When TaNi5 (Cmmm, #65) (-2.25% isotropic strain within the (001) plane) is calculated with r2SCAN, the calculated band gap is 0.00 eV.

We ran HSE06 on wurtzite indium antimonide (P6_3mc, #186) (remark: doubtful: the gap is so narrow that the bands may be crossed or inverted) and found that its calculated band gap is 0.11 eV. Experiment gives InSb (zincblende, F-43m) a band gap of 0.18 eV (298 K).

When YTa2Ni2 (I4/mmm, #139) is calculated with optB86b-vdW, the calculated band gap is 0.00 eV.

We ran DD-r2SCANH on Ba6SeTe3S2 (C2, #5) and found that its calculated band gap is 2.92 eV.

We ran DD-r2SCANH on ZrSnO4 (Pc) and found that its calculated band gap is 5.72 eV.

We ran r2SCAN on Ti4VCo (P4/mmm, #123) and found that its calculated band gap is 0.00 eV.

When BaLu2Ag3 (P4/mmm, #123) is calculated with HSE06, the calculated band gap is 0.00 eV.

We ran HSE12 on AgMg2BO4 (I-42m, #121) and found that its calculated band gap is 3.33 eV.

When SrMgCu2 (R3m, #160) is calculated with HSE06, the calculated band gap is 0.00 eV.

When manganese (Mn) (R-3m, #166) (pressurized to 10 GPa) is calculated with WC, the calculated band gap is 0.00 eV. In experiments on Mn (P4132) at ambient pressure, the band gap is 0 eV (a metal, no gap).

When zinc-blende beryllium telluride (uniaxial [001] strain of +1.5%, laterally clamped) is calculated with N12-SX, the calculated band gap is 2.71 eV. In the lab, unstrained BeTe (F-43m) shows a band gap of 2.8 eV (indirect).

When YNi2SiP (Fmm2, #42) is calculated with HSE06, the calculated band gap is 0.00 eV.

When Mg4SO3 (Amm2, #38) is calculated with HSE06, the calculated band gap is 2.90 eV.

When NaAuS2 (C2/m) is calculated with HSE06, the calculated band gap is 0.76 eV.

When In6AlSb7 (R3m, #160) is calculated with optB88-vdW, the calculated band gap is 0.00 eV.

We ran GW (G0W0@r2SCAN) on silver aluminate (AgAlO2) (Pna2_1, #33) and found that its calculated band gap is 2.54 eV. Experiment gives AgAlO2 (Pna21) a band gap of 2.95 eV (orthorhombic β).

When HfThCl8 (I-4m2) (+1.5% biaxial strain in the (110) plane) is calculated with DD-RSH-CAM, the calculated band gap is 5.84 eV.

When BaSrPtO3 (C2/m, #12) is calculated with DD-PBE0+SOC, the calculated band gap is 2.16 eV.

When Cs2PtSSe (Imm2, #44) is calculated with GW (G0W0@r2SCAN), the calculated band gap is 2.49 eV.

We ran LDA on CuLi (Pm-3m, #221) and found that its calculated band gap is 0.00 eV.

When CdI2-type silicon disulfide (+2.25% [11-20] uniaxial strain) is calculated with HSE06+D3(BJ), the calculated band gap is 1.92 eV.

When Sc6CuAuIn4 (I4/mmm, #139) (+3% isotropic strain within the (001) plane) is calculated with WC, the calculated band gap is 0.00 eV.

When GaAlAs2 (Pmn2_1, #31) is calculated with DD-PBE0, the calculated band gap is 1.66 eV.

We ran HISS on Sr2Cr3As2O2 (I-4m2, #119) (pressurized to 8 GPa) and found that its calculated band gap is 0.00 eV.

When Hg4SiGe3 (R3m, #160) is calculated with PBEsol, the calculated band gap is 0.00 eV.

When Mg2LuNbO6 (R3, #146) is calculated with r2SCAN50, the calculated band gap is 8.89 eV.

When TiSi4C5 (I-4m2, #119) is calculated with r2SCAN0, the calculated band gap is 2.66 eV.

When Fe5Al4Si (P4/mmm, #123) (-1.5% isotropic strain within the (110) plane) is calculated with PBEsol, the calculated band gap is 0.00 eV.

We ran DD-RSH-CAM on Zn2SSe (I-42d, #122) and found that its calculated band gap is 3.33 eV.

We ran r2SCAN+D3(BJ) on Zr3SnSe8 (R-3m) and found that its calculated band gap is 0.00 eV.

We ran WC on FeSi-type cobalt monosilicide (uniaxial [111] strain of +3%, laterally clamped) and found that its calculated band gap is 0.00 eV.

We ran HSE06 on CuHg2InTe4 (Cm) and found that its calculated band gap is 0.43 eV.